DFT results

Task: estimate the GGA-PBEsol result for NbCo4Ga (space group F-43m, no. 216).
Answer: volume per atom 11.8 Å³ per atom

Q: What does HSE06+D3(BJ) give for tantalum disulfide (space group R-3m, no. 166) (under uniaxial strain of -1.6% in the [1-100] direction)?
A: The volume per atom is 18.2 Å³ per atom.
Experiment gives unstrained TaS2 (Fmm2) a volume of 35.06 Å³/atom (diffraction).

Task: estimate the r²SCAN result for Hf2V3Co (space group R-3m) (+1% uniaxial strain along [11-20]).
Answer: volume per atom 15.5 Å³ per atom

Task: estimate the r²SCAN result for TiPtNiAl (space group F-43m, no. 216).
Answer: volume per atom 13.9 Å³ per atom

Q: What does MACE-MPA-0 (machine-learned potential) give for Ti2PtRuSi2 (space group Pmn21, no. 31)?
A: The volume per atom is 14.8 Å³ per atom.

Q: What does r²SCAN give for CsRbNa2SeTe (space group P4mm, no. 99)?
A: The volume per atom is 35.7 Å³ per atom.

Q: What does r²SCAN give for In4NP3 (space group R3m, no. 160) (+1% equibiaxial strain in (0001))?
A: The volume per atom is 23.4 Å³ per atom.

Q: What does GGA-PBEsol give for Sr2NCl (space group R-3m)?
A: The volume per atom is 22.3 Å³ per atom.
In the lab, it shows a volume of 22.81 Å³/atom (diffraction).

Task: estimate the HSE result for LaAgSb (space group P63/mmc, no. 194).
Answer: volume per atom 26.5 Å³ per atom

Task: estimate the GGA-PBEsol result for K2NaSb (space group F-43m).
Answer: volume per atom 32.4 Å³ per atom

Q: What does HSE06+D3 give for Hf2SnS6 (space group P-3m1, no. 164) (pressurized to 1.5 GPa)?
A: The volume per atom is 21.7 Å³ per atom.

Q: What does SCAN give for SrGe2Te3 (space group P-3m1)?
A: The volume per atom is 29.9 Å³ per atom.